Ba₂ZrTiO₆ (space group P4/mmm), +2% uniaxial strain along [001]; r²SCAN; energy relative to the unstrained cell: 4.414 meV/atom; uniaxial stress, positive in tension: 4.968 GPa
TaNbP₂ (space group C2); PBE; shortest distance from Nb to its first shell of neighbours: 2.536 Å; longest distance from Nb to its first shell of neighbours: 2.548 Å
GaAlN₂ (space group Pm), +1.5% biaxial strain in the (100) plane; GLLB-SC; theoretical smallest direct gap: 3.596 eV
Sb₇GaAs₈ (space group Pm); PET-MAD-S 1.6 (machine-learned potential); shear modulus (Hill average): 19.34 GPa; Young's modulus (Hill average): 49.40 GPa; Poisson's ratio (Hill average): 0.277; longitudinal speed of sound in a polycrystal: 3.192 km/s; transverse speed of sound in a polycrystal: 1.773 km/s; elastic Debye temperature: 199.3 K
Cs₂Ba₂Cl₃Br₃ (space group Pmm2); HSE06@PBE; theoretical smallest direct gap: 5.323 eV
Hf₃ZrS₆Se₂ (space group Cm); PBE+D3(BJ); volume: 22.3 Å³ per atom
Hf₂ZrTiO₈ (space group Pmm2), at 4.5 GPa; PBEsol; theoretical smallest direct gap: 2.828 eV
GaB₅N₃P₃ (space group Amm2), at 0.5 GPa; PBE+D3(BJ); volume: 12.8 Å³ per atom
ErAs (space group Fm-3m); MACE-MPA-0 (machine-learned potential) (remark: not the ground state); volume: 24.0 Å³ per atom; vs lab value: volume = 23.54 Å³/atom (diffraction)
K (space group Im3̄m); PBE; bulk modulus: 4 GPa; vs lab value: bulk modulus = 3.18 GPa (bcc)
CdZnO₂ (space group P3m1), +1.5% biaxial strain in the (0001) plane; LAK; theoretical band gap: 0.44 eV
periclase (MgO); GW (G0W0@PBE); theoretical smallest direct gap: 6.849 eV; vs lab value: band gap = 7.5 eV (cubic)
4H-Ge; RPBE; theoretical band gap: 0.00 eV
Ta₉Re₄Co (space group P6₃/mmc); PBE; formation energy: -0.10 eV per atom
δ-WN (space group P-6m2), +2.4% uniaxial strain along [1-100]; LDA; density of states within about 0.2 eV of the Fermi level: 0.492 states/eV per atom; mean Fermi velocity: 7.217 10⁵ m/s; uniaxial stress, positive in tension: 12.98 GPa
Mo₄SSe₇ (space group Pm); rVV10; volume: 21.0 Å³ per atom
Al₅InN₆ (space group P4/mmm); PBEsol; elastic constant C13: 152.0 GPa; elastic constant C33: 376.4 GPa; elastic constant C44: 231.3 GPa; Poisson's ratio (Hill average): 0.200; longitudinal speed of sound in a polycrystal: 9.659 km/s; transverse speed of sound in a polycrystal: 5.915 km/s
PbHfS₃ (space group Pnma); PET-OMat-S (machine-learned potential); volume: 24.8 Å³ per atom; vs lab value: volume = 23.40 Å³/atom (diffraction)
GaN (space group R3̄m); PBE; shear modulus (Hill average): 86.85 GPa; Young's modulus (Hill average): 214.6 GPa; elastic constant C11: 279.1 GPa; elastic constant C12: 80.20 GPa; elastic constant C13: 29.76 GPa; vs lab value: GaN (P63mc): shear modulus = 118 GPa, Young's modulus = 294 GPa
PtS₂, sheet; GFN1-xTB (tight binding); mean in-plane Young's modulus of the sheet: 50.76 N/m
FeSi-type CoGe; LDA (remark: without LO-TO splitting); highest zone-center phonon: 304 cm⁻¹
Ga3AlP4 (space group P3m1), -2% uniaxial strain along [0001]; WC; hole mass (harmonic mean over directions): 0.269 m_e
Pt (space group Fm3̄m); PBE; elastic constant C44: 61.47 GPa; Poisson's ratio (Hill average): 0.400; longitudinal speed of sound in a polycrystal: 3.933 km/s; transverse speed of sound in a polycrystal: 1.604 km/s; elastic Debye temperature: 216.3 K; vs lab value: C44 = 76 GPa (fcc), Poisson's ratio = 0.39 (298 K), longitudinal speed of sound = 3.96 km/s (polycrystal, 293 K), transverse speed of sound = 1.67 km/s (298 K), Debye temperature = 240 K (low-temperature value)
Ti₃TaSi₈ (space group C222); LDA; formation energy: -0.66 eV per atom
ZnGeN₂ (space group R3m), +0.8% biaxial strain in the (0001) plane; PBEsol; lowest optical phonon at the zone centre (negative if imaginary): 121.4 cm⁻¹
Fe₅CoB₆ (space group Amm2), +2.4% biaxial strain in the (100) plane; PBE; longest distance from Fe to its first shell of neighbours: 2.201 Å; strain normal to the (100) plane: -2.197 %
Hg3In2S6 (space group P3m1), +3% uniaxial strain along [11-20]; HSEsol (remark: doubtful: the step to a band edge, which was taken from another method's bands, may not hold here); theoretical band gap: 0.00 eV
B₂NP (space group P6̄m2); rev-vdW-DF2; shear modulus (Hill average): 42.92 GPa; Young's modulus (Hill average): 111.0 GPa; elastic constant C11: 433.5 GPa; elastic constant C12: 227.1 GPa; elastic constant C13: 0.05 GPa; elastic constant C33: 31.59 GPa
SnGeO4 (space group Cmmm); LDA; theoretical band gap: 0.51 eV
B₃N₂P (space group Imm2); PBE+D3(BJ) (remark: doubtful: it includes the strain energy of another functional's geometry); formation energy: -0.56 eV per atom
Al₆P₅As (space group P3m1); PBE; hole mass (harmonic mean over directions): 0.390 m_e
ScInAlN₃ (space group P3m1), -2.25% biaxial strain in the (10-10) plane; LDA; hole mass (harmonic mean over directions): 0.684 m_e; mean in-plane stress, positive in tension: -11.42 GPa